Computed values

Within PBE, Sr$_2$InFeSi$_2$ (Pnma, #62) is found to have a length of lattice vector a of 8.379 angstrom, a cell length b of 4.183 angstrom and a lattice parameter c of 16.62 angstrom.
ZnIn$_2$Se$_4$ (Aem2, #39) (-2.4% biaxial strain in the (001) plane) was studied in PBEsol, where its length of lattice vector a equals 7.842 angstrom, its cell length b equals 7.849 angstrom, its lattice parameter c equals 11.76 angstrom, its mass per unit volume equals 5.606 g/cm^3, its average nearest-neighbour interatomic distance equals 2.507 angstrom and its minimum distance from Se to its nearest neighbors equals 2.431 angstrom. In the lab, unstrained ZnIn2Se4 (defect chalcopyrite, I-4) shows a density of 5.44 g/cm³.
Within PBE, La2MnCoSi2 (P-4m2) (-1% biaxial strain in the (001) plane) is found to have a length of lattice vector a of 4.058 angstrom, a lattice parameter c of 7.384 angstrom, a mass per unit volume of 6.117 g/cm^3, an average nearest-neighbour interatomic distance of 2.588 angstrom, a minimum distance from Mn to its nearest neighbors of 2.350 angstrom and a longest Mn bond length in the first coordination shell of 2.350 angstrom.
HgMg$_2$SeTe$_2$ (P3m1, #156) (-1.2% biaxial strain in the (0001) plane) was studied in PBEsol, where its length of lattice vector a equals 4.420 angstrom, its lattice parameter c equals 10.95 angstrom, its mass per unit volume equals 5.229 g/cm^3, its average nearest-neighbour interatomic distance equals 2.682 angstrom, its minimum distance from Hg to its nearest neighbors equals 2.774 angstrom and its longest Hg bond length in the first coordination shell equals 2.795 angstrom.
A nanosheet of ReSTe was studied in PBE, where its length of lattice vector a equals 3.261 angstrom, its average nearest-neighbour interatomic distance equals 2.516 angstrom and its separation of the outermost nuclei along the surface normal equals 3.523 angstrom.
Within PBEsol, BiIn$_3$O$_6$ (R3, #146) (-1% biaxial strain in the (0001) plane) is found to have a length of lattice vector a of 5.587 angstrom, a lattice parameter c of 14.89 angstrom, a mass per unit volume of 8.040 g/cm^3, an average nearest-neighbour interatomic distance of 2.148 angstrom, a minimum distance from In to its nearest neighbors of 2.113 angstrom and a longest In bond length in the first coordination shell of 2.250 angstrom.
Within PBEsol, brookite TiO$_2$ (Pbca, #61) is found to have a length of lattice vector a of 5.126 angstrom, a cell length b of 9.174 angstrom, a lattice parameter c of 5.444 angstrom, a mass per unit volume of 4.145 g/cm^3, an average nearest-neighbour interatomic distance of 1.879 angstrom and a minimum distance from O to its nearest neighbors of 1.860 angstrom. Experimentally, it has a = 5.145, b = 9.184, c = 5.447 Å (diffraction, on the paper's own axes) and a density of 4.14 g/cm³ (brookite, printed as specific gravity).
berlinite (AlPO$_4$) (+1.5% uniaxial strain along [11-20]) was studied in PBEsol, where its length of lattice vector a equals 4.996 angstrom, its lattice parameter c equals 11.01 angstrom, its mass per unit volume equals 2.530 g/cm^3, its average nearest-neighbour interatomic distance equals 1.570 angstrom, its minimum distance from O to its nearest neighbors equals 1.534 angstrom and its longest O bond length in the first coordination shell equals 1.536 angstrom. When unstrained AlPO4 (berlinite (trigonal), P3121) is measured, a = 4.942 Å. When unstrained AlPO4 (berlinite, hexagonal, P3121) is measured, the density is 2.618 g/cm³ (X-ray).
Within PBE, ordered Ba$_{0.5}$Ca$_{0.5}$MnO$_3$ (P4/mmm, #123) (+1.5% biaxial strain in the (001) plane) (remark: not the ground state) is found to have a length of lattice vector a of 5.562 angstrom, a lattice parameter c of 3.795 angstrom, a mass per unit volume of 5.421 g/cm^3, an average nearest-neighbour interatomic distance of 2.091 angstrom, a minimum distance from Ba to its nearest neighbors of 2.781 angstrom and a longest Ba bond length in the first coordination shell of 2.798 angstrom.
Within PBE+D3(BJ), In5Ga3Se6S2 (P3m1) (+0.8% uniaxial strain along [0001]) is found to have a length of lattice vector a of 3.887 angstrom, a lattice parameter c of 32.95 angstrom, a mass per unit volume of 5.088 g/cm^3, an average nearest-neighbour interatomic distance of 2.555 angstrom, a minimum distance from Ga to its nearest neighbors of 2.453 angstrom and a longest Ga bond length in the first coordination shell of 2.626 angstrom.
LuNi$_2$B$_2$C (I4/mmm, #139) (-1% biaxial strain in the (110) plane) was studied in PBE, where its length of lattice vector a equals 3.471 angstrom, its lattice parameter c equals 10.43 angstrom, its mass per unit volume equals 8.614 g/cm^3, its average nearest-neighbour interatomic distance equals 1.838 angstrom, its minimum distance from C to its nearest neighbors equals 1.487 angstrom and its longest C bond length in the first coordination shell equals 1.487 angstrom. As measured, unstrained LuNi2B2C (I4/mmm) has a = 3.464, c = 10.631 Å (diffraction).
Li$_{12}$Au$_4$SO$_{11}$ (Amm2, #38) was studied in PBEsol, where its length of lattice vector a equals 3.665 angstrom, its cell length b equals 12.96 angstrom, its lattice parameter c equals 13.09 angstrom, its mass per unit volume equals 5.763 g/cm^3, its average nearest-neighbour interatomic distance equals 1.947 angstrom and its minimum distance from Au to its nearest neighbors equals 1.985 angstrom.